Calculated properties

- AgCaAs in I4_1md: r2SCAN meta-GGA average volume per atom 23.4 A^3/atom; vs lab value: AgCaAs (P-62m): volume 21.32 Å³/atom (diffraction)
- GeCl3 in R-3: G0W0+BSE median optical transition energy E_med 10.96 eV
- SiCl3 in R-3, (0001) plane strained biaxially by -1.6%: rev-vdW-DF2 average volume per atom 27.6 A^3/atom
- Ru4ZrLu3 in C2/m: r2SCAN meta-GGA average DOS within approximately ±0.4 eV of the Fermi level 0.706 states/eV per atom
- rubidium hexafluoroiridate(V) in R-3m: r2SCAN meta-GGA magnetization M 0.25 Bohr magnetons per atom
- chlorine in Cmce, 3 GPa: PET-OMat-S+D3(BJ) (machine-learned potential) average volume per atom 22.0 A^3/atom; vs lab value: Cl (Cmce) at ambient pressure: volume 27.89 Å³/atom (55 K, diffraction)
- OsRbCsO4 in I-4: r2SCAN meta-GGA bulk elastic modulus 16 GPa
- Cu2La2O5 in P4_2/m: r2SCAN meta-GGA ΔHf -2.34 eV/atom
- Zn4La3Si2 in P-62m: OFR2 ΔHf -0.50 eV/atom
- LiNbO3-type ZnGeO3 in R3c: r2SCAN meta-GGA length of lattice vector a 5.026 angstrom, c 13.07 angstrom, mass density 6.482 g/cm³, mean nearest-neighbour (NN) spacing 1.897 angstrom
- Hg4Pd3 in Immm: MACE-MPA-0 (machine-learned potential) (remark: without LO-TO splitting) highest-frequency Γ mode without LO–TO splitting 139 1/cm
- AgTiSnS4 in Imma, -1% uniaxial strain along [001]: r2SCAN meta-GGA average DOS within approximately ±0.4 eV of the Fermi level 0.308 states/eV per atom, energy difference ΔE with respect to the unstrained lattice 0.360 meV/atom, stress along the uniaxial loading direction (positive for tension) -0.524 GPa
- BaLi2GeSTeSe2 in Cm: MACE-MPA-0 (machine-learned potential) lowest zone-center optical phonon frequency (negative if imaginary) 48.95 1/cm
- In2Ca6O in Fm-3m: r²SCAN+D3(BJ)-ATM average volume per atom 26.9 A^3/atom
- SnAu2GeP4 in I-42m: DFT-LDA (remark: doubtful: it includes the strain energy of another functional's geometry) ΔHf 0.06 eV/atom
- Cu5Lu in P6/mmm: r2SCAN meta-GGA average DOS within approximately ±0.2 eV of the Fermi level 0.481 states/eV per atom
- CuGeSe2 in R-3m: PET-OMAD-S (machine-learned potential) ΔHf -0.15 eV/atom; vs lab value: CuGeSe2 (phase not stated): formation enthalpy -129 kJ/mol, or -0.334 eV/atom (298 K, EMF)
- MoTa11 in Cmmm: N12 average volume per atom 17.5 A^3/atom
- trirutile VTa2O6: EV93 (remark: not the ground state) maximum local spin moment 2.426 Bohr magnetons, median optical transition energy E_med 1.498 eV
- CrAgLiO4 in I-4, under uniaxial strain of +3.6% in the [001] direction: HSE06 hybrid DFT length of lattice vector a 5.003 angstrom, c 8.410 angstrom, mass density 3.642 g/cm³, mean nearest-neighbour (NN) spacing 1.787 angstrom, distance from oxygen to the closest atom in its first coordination shell 1.636 angstrom, longest O bond length in the first coordination shell 1.636 angstrom
- Al3B4P5As2 in Imm2: rMS-RPBEl average volume per atom 16.0 A^3/atom
- Au2V in P6/mmm: optB86b-vdW (remark: not the ground state; doubtful) average volume per atom 16.2 A^3/atom; vs lab value: Au2V (Cmcm): volume 15.93 Å³/atom (diffraction)
- KAsTi2O6 in Amm2, 6 GPa: TPSS calculated energy band gap 2.46 eV
- Cu3Pd2Co2 in Imm2: PBEsol+DMFT largest paramagnetic-state d-shell local moment at long times 1.694 Bohr magnetons, maximum instantaneous local moment of a d shell 1.882 Bohr magnetons